{"formula": "YCo3", "sg": "R-3m", "case": "-1.6% biaxial strain in the (0001) plane", "xc": "PBEsol", "cell volume per atom [Å³ per atom]": 14, "experiment": "unstrained YCo3 (R-3m): volume = 14.79 Å³/atom (diffraction)"}
{"formula": "MgGeTi2O6", "sg": "R3", "case": "+3% biaxial strain in the (11-20) plane", "xc": "PBEsol", "remark": "doubtful", "electron effective mass [m₀]": 1.79}
{"formula": "SnSi2", "sg": "C2/m", "xc": "PBE", "calculated band gap [eV]": 0.3}
{"formula": "Zr2OsCu", "sg": "P4/mmm", "case": "-1.6% uniaxial strain along [110]", "xc": "PBEsol", "remark": "doubtful: the differences between the cells may be largely numerical noise or rounding", "electronic density of states near the Fermi level (within about 0.2 eV) [states/eV per atom]": 0.798, "average vF [10⁵ m/s]": 3.285}
{"formula": "Mo3Co2Ni", "sg": "Cmmm", "case": "on the lattice of Fe3Co2Ni", "xc": "PBEsol", "mean NN distance [Å]": 2.367, "mean bond length between the Mo site and its 14 nearest neighbours [Å]": 2.595}
{"formula": "Ga3As2Sb", "sg": "Cm", "xc": "SevenNet-l3i5 (machine-learned potential)", "cell volume per atom [Å³ per atom]": 26}
{"formula": "Mo", "sg": "Im-3m", "xc": "PBEsol", "electronic density of states near the Fermi level (within about 0.2 eV) [states/eV per atom]": 0.609, "average vF [10⁵ m/s]": 8.174}
{"formula": "GaAl2BN4", "sg": "Cm", "xc": "optB88-vdW", "remark": "doubtful", "harmonic mean of the directional hole effective masses [m₀]": 0.834}
{"formula": "GaAlN2", "sg": "P3m1", "case": "-0.5% biaxial strain in the (0001) plane", "xc": "PBEsol", "strain energy per atom [meV atom⁻¹]": 0.817, "mean in-plane stress σ∥ (positive = tensile) [GPa]": -2.272}
{"formula": "LiBiO3", "sg": "R32", "xc": "PBEsol", "E − E(R3c ordering) [meV atom⁻¹]": 19.25}
{"formula": "ScTaSbP", "sg": "P-6m2", "case": "+2.4% uniaxial strain along [1-100]", "xc": "PET-OMat-S (machine-learned potential)", "strain energy per atom [meV atom⁻¹]": 2.717, "tension-positive uniaxial stress [GPa]": 1.819}
{"formula": "AgCu3As4S4", "sg": "Pm", "xc": "PBEsol", "cell volume per atom [Å³ per atom]": 20}